Calculated properties

At the LDA level, K2NaInF6 (Fm-3m) shows a volume of 14.6 Å³ per atom.
At the WC level, K2CuP (Cmcm) shows a volume of 25.4 Å³ per atom.
According to PBE, InAlN2 (P3m1) (-1.6% biaxial strain in the (0001) plane) has a volume of 12.9 Å³ per atom.
As measured, Li2CN2 (I4/mmm) has a volume of 11.78 Å³/atom (diffraction). According to PET-OMat-S (machine-learned potential), Li2CN2 (#139) has a volume of 11.9 Å³ per atom.